- KCdBi (P4/nmm): PBEsol polycrystalline shear modulus in the Voigt-Reuss-Hill approximation 10.73 GPa, E_Hill 27.70 GPa, elastic tensor component C11 44.37 GPa, elastic tensor component C12 13.93 GPa, elastic tensor component C13 13.11 GPa, elastic tensor component C33 32.00 GPa
- HfVMn (Imma, No. 74): WC density of states within about 0.2 eV of the Fermi energy 0.665 states/eV per atom
- SnZnO₂ (P4mm, No. 99), at a pressure of 0.5 GPa: mBJ electron band mass 0.56 m_0
- InGaSe₂Te (R3m, No. 160): PBE+D3(BJ) ΔEf -0.36 eV/atom
- NbWO₄ (Cmmm, No. 65): LDA density of states within about 0.2 eV of the Fermi energy 0.487 states/eV per atom
- Ru2Ni (P63/mmc): PBEsol B0 299 GPa
- In₃PAs₂ (P3m1, No. 156): LDA ΔEf -0.21 eV/atom
- LiO₄Cl (Cmcm, No. 63): MACE-MPA-0 (machine-learned potential) ΔEf -0.73 eV/atom; vs observed: LiO4Cl (Pnma): formation enthalpy -381 kJ/mol (298.15 K)
- AgIn₄ (P6̄m2, No. 187): PBE (remark: doubtful) density of states within about 0.2 eV of the Fermi energy 0.341 states/eV per atom
- Si2N2O (Cmc21): revPBE+D3(BJ) (remark: doubtful) hole eff. mass (directional harmonic avg.) 3.463 m_0
- perovskite InCrO₃: r²SCAN net magnetic moment μ 0.00 μB/atom
- InAl2N3 (Cmc21), -0.75% uniaxial strain along [001]: r²SCAN calculated lowest direct bandgap 2.010 eV
- rock-salt GeTe, biaxially strained by -1.5% in the (001) plane: PBEsol average volume per atom 25.0 Å^3/atom; vs observed: unstrained GeTe (Fm-3m): volume 26.81 Å³/atom (diffraction)
- ZrHfO₄ (Cmmm, No. 65): HSE06 calculated Eg 5.33 eV
- In5AlSb2As4 (Pmm2): r²SCAN average volume per atom 29.6 Å^3/atom
- YPaO₄ (I4₁/amd, No. 141), biaxially strained by +3% in the (001) plane: r²SCAN electron band mass 2.34 m_0